Simulation summary

compound	experimental value	functional	volume [Å³/atom]
CdCl2-type Cl₂Ni	volume = 20.31 Å³/atom (diffraction)	DFT (LDA)	18.1